Computed values

NiFe in R-3m, no. 166
functional: DFT (PBE)
atomic volume: 11.3 Å³ per atom
expt.: NiFe (P4/mmm): volume 11.49 Å³/atom (diffraction)

Ag2CuSn in Pmm2, -0.8% biaxial strain in the (001) plane
functional: PET-OMAD-S (machine-learned potential)
atomic volume: 16.7 Å³ per atom

NaNi$_{2}$BiO$_{4}$ in P4/nmm, no. 129
functional: PBE+U
atomic volume: 15.0 Å³ per atom

In$_{6}$ClBr$_{5}$ in C2/m, no. 12
functional: DFT (PBEsol)
atomic volume: 28.6 Å³ per atom

VMoCo$_{2}$Si$_{2}$ in Pmn2$_{1}$, no. 31
functional: DFT (PBEsol)
atomic volume: 12.0 Å³ per atom

Ba3ZrTi2O9 in P4/mmm
functional: MACE-MPA-0 (machine-learned potential)
atomic volume: 13.9 Å³ per atom

TiTaO$_{4}$ in Cmc2$_{1}$, no. 36
functional: SevenNet-l3i5 (machine-learned potential)
atomic volume: 12.6 Å³ per atom

RbCu4Te3 in P4/mmm, +1.5% biaxial strain in the (001) plane
functional: PET-MAD-S 1.6 (machine-learned potential)
atomic volume: 24.1 Å³ per atom

Sr$_{2}$NbWO$_{6}$ in P4/m, no. 83, P = 8 GPa
functional: r2SCAN meta-GGA
atomic volume: 12.4 Å³ per atom

LuAuSn in F-43m
functional: rSCAN
atomic volume: 24.1 Å³ per atom
expt.: volume 23.58 Å³/atom (diffraction)

Pb2Hg2S3Se in P3m1
functional: PET-OMat-S (machine-learned potential)
atomic volume: 32.4 Å³ per atom

Li2NbBiO6 in R3, +3.6% biaxial strain in the (0001) plane
functional: DFT (PBEsol)
atomic volume: 12.7 Å³ per atom

GaAlNP in P3m1, no. 156, (0001) in-plane biaxial strain of +1%
functional: r2SCAN meta-GGA
atomic volume: 15.3 Å³ per atom

Hg$_{2}$ZnTe$_{3}$ in C2, no. 5, (001) in-plane biaxial strain of -1%
functional: RPBE+D3
atomic volume: 30.0 Å³ per atom

ordered PbS$_{0.5}$Se$_{0.5}$ in R-3m, no. 166, P = 1.5 GPa
functional: DFT (PBE)
atomic volume: 27.7 Å³ per atom

HfTi$_{2}$N$_{3}$ in C2/m, no. 12
functional: SevenNet-l3i5 (machine-learned potential)
atomic volume: 10.3 Å³ per atom

IrAuGe$_{2}$ in Pmn2$_{1}$, no. 31
functional: DFT (PBEsol)
atomic volume: 16.6 Å³ per atom

CoFe in Cmmm, no. 65
functional: EAM (force field)
atomic volume: 11.4 Å³ per atom
expt.: CoFe (Pm-3m): volume 11.66 Å³/atom (diffraction)

B2 TiAu
functional: EAM (force field)
atomic volume: 18.1 Å³ per atom
expt.: volume 17.23 Å³/atom (diffraction)

ordered AlP$_{0.25}$As$_{0.75}$ in Pmm2, no. 25, (001) in-plane biaxial strain of +2%
functional: CHGNet 0.3.0 (machine-learned potential)
atomic volume: 22.9 Å³ per atom

PtNiSi2 in Pmc21, at 15 GPa
functional: DFT (PBE)
atomic volume: 12.9 Å³ per atom

AgIn$_{2}$ in Fm-3m, no. 225
functional: LAK
atomic volume: 26.9 Å³ per atom
expt.: AgIn2 (I4/mcm): volume 22.17 Å³/atom (diffraction)

tantalum phosphide (TaP) in Fm-3m, no. 225
functional: DFT (PBE)
atomic volume: 16.3 Å³ per atom

KCaCO$_{3}$F in P-6m2, no. 187
functional: SevenNet-0+D3(BJ) (machine-learned potential)
atomic volume: 14.5 Å³ per atom
expt.: volume 14.34 Å³/atom (295 K, diffraction)

Zr$_{3}$TiZnAl$_{3}$ in Pm, no. 6
functional: PET-OMat-S (machine-learned potential)
atomic volume: 18.4 Å³ per atom

BaCaTi$_{2}$O$_{6}$ in P4mm, no. 99, (001) in-plane biaxial strain of +1.5%
functional: rigid-ion Morse (force field)
remark: doubtful
atomic volume: 12.3 Å³ per atom

PdTaNbSe$_{6}$ in Cm, no. 8, (001) in-plane biaxial strain of -0.75%
functional: r2SCAN+rVV10
atomic volume: 22.0 Å³ per atom

ordered W$_{0.5}$Mo$_{0.5}$Al$_{5}$ in P312, no. 149, under uniaxial strain of -1% in the [11-20] direction
functional: DFT (PBE)
atomic volume: 15.4 Å³ per atom

RuMoNiSi$_{6}$ in I4mm, no. 107, P = 4.5 GPa
functional: r2SCAN meta-GGA
atomic volume: 14.0 Å³ per atom

KCrF3 in Pm-3m, at 6 GPa
functional: DFT (PBEsol)
atomic volume: 13.1 Å³ per atom
expt.: KCrF3 (I4/mcm) at ambient pressure: volume 14.69 Å³/atom (diffraction)

Mg$_{2}$MnAlO$_{5}$ in Ima2, no. 46
functional: PBE+U
atomic volume: 10.6 Å³ per atom

ordered Ga$_{0.5}$Al$_{0.5}$N in Pmn2$_{1}$, no. 31
functional: DFT (PBEsol)
atomic volume: 10.9 Å³ per atom